Computed values

Ti2Nb2CrN5 in R-3m, R-3m order with 29% unlike pairs; PBEsol; density of states within about 0.4 eV of the Fermi energy 0.431 states/eV per atom; spin polarization near E_F -1.97 %; max. atomic spin moment m_s 1.966 Bohr magnetons
Sb₂AsTe in #166; PBEsol; volume 26.9 Å3/atom
Lu6TaO12 in R-3; r²SCAN; unit-cell parameter a 9.628 angstrom; unit cell dimension c 9.119 angstrom; mass per unit volume 9.682 g/cc; nearest-neighbor distance averaged over all atoms 2.099 angstrom; shortest Lu–neighbor distance in the first coordination shell 2.158 angstrom; distance from lutetium to the furthest atom in its first coordination sphere 2.556 angstrom
Sc₄Ir₃ in #166; LDA; calculated electronic band gap 0.00 eV
Sn2Ta2SSe7 in P3m1, +0.8% biaxial strain in the (0001) plane; HSE06+D3(BJ); density of states within about 0.4 eV of the Fermi energy 0.270 states/eV per atom
Pb₂ScBiO₆ in #225; r²SCAN; m_e* 0.44 m_e
Zr₂TiS₆ in #163; r2SCAN+rVV10; m_e* 0.69 m_e
Pt₂Se₃ in #63; MACE-MPA-0 (machine-learned potential) (remark: doubtful: it includes the strain energy of another functional's geometry); E_f -0.20 eV per atom
Cd₃HgS₂Te₂ in #160; HSE06; m_e* 0.09 m_e
BiSbSTe₂ in #44; r²SCAN; volume 30.5 Å3/atom
Ga₃PAs₂ in #119; r²SCAN; shear modulus (VRH average) 51.13 GPa; Hill Young's modulus E_H 125.2 GPa; elastic modulus C11 151.4 GPa; elastic modulus C12 23.73 GPa; elastic modulus C13 51.89 GPa
NaVN₂ in #227; PBEsol; volume 17.0 Å3/atom
HfTiSSe₂Te in #6, +6.75% shear strain between [001] and [010]; LDA (remark: doubtful: the cells may differ in a second way, such as a distortion that only some of them made, so their differences needn't come from the stated change); density of states within about 0.2 eV of the Fermi energy 0.169 states/eV per atom
Mg₂Hg₆S₅Se₃ in #156, -2.4% biaxial strain in the (11-20) plane; PBEsol; volume 25.5 Å3/atom
Zr₂Ag₂Ga₃Sn in #69; HSE06; E_f -0.40 eV per atom
C₁₄H₁₆Cl₂N₂O₆ in #2; r2SCAN+rVV10; volume 9.2 Å3/atom [experiment: volume 9.91 Å³/atom (180 K, diffraction)]
TaNi₃Si₂ in #12; r²SCAN; mean first-shell distance ⟨R⟩ for the Ta site 2.877 angstrom
Sr₃Au₆Zn₃AlGa₂ in #22; r²SCAN; density of states within about 0.4 eV of the Fermi energy 0.431 states/eV per atom
In5GaAs2Sb4 in Pm, -0.5% uniaxial strain along [010]; HSE06 (remark: doubtful); density of states within about 0.4 eV of the Fermi energy 0.400 states/eV per atom
Ba₂Ca₂Zn₂AsPBi₂ in #8, at 1.5 GPa; TASK; calculated electronic band gap 1.05 eV
Hf2CoMg in F-43m; PET-OMat-S (machine-learned potential); elastic modulus C11 88.54 GPa; elastic modulus C12 93.25 GPa; elastic modulus C44 -6.82 GPa
Hf2CSb in P63/mmc; PBEsol; compression modulus 154 GPa
Mo₂Ga₂C in #194; PBEsol; E_f -0.21 eV per atom
TiAg₈ in #139; r2SCAN-L; E_f 0.09 eV per atom